Computed values

PBEsol predicts that InAl5P6 (P3m1) has a density of 2.839 g/cm³, a mean distance to the nearest neighbour of 2.377 Å, a lattice constant a of 3.915 Å, a lattice constant c of 19.19 Å and a mean distance from the P site to its 4 nearest neighbours of 2.399 Å.

LDA predicts that cubic BTO (Pm-3m) (+2% uniaxial strain along [001]) has a volume of 12.5 Å³/atom. When unstrained BaTiO3 (Pm-3m) is measured, the volume is 12.86 Å³/atom (diffraction).

WC gives orthorhombic Sr2OCl2 (Cmmm) (on the lattice of Sr2OBr2) a hole mass (harmonic mean over directions) of 2.086 m_e.

PBEsol gives Mg2ZrTiO6 (P4/mmm) a density of 3.847 g/cm³, a mean distance to the nearest neighbour of 2.101 Å, a lattice constant a of 5.555 Å, a lattice constant c of 3.968 Å and a mean distance from the Mg site to its 12 nearest neighbours of 2.788 Å.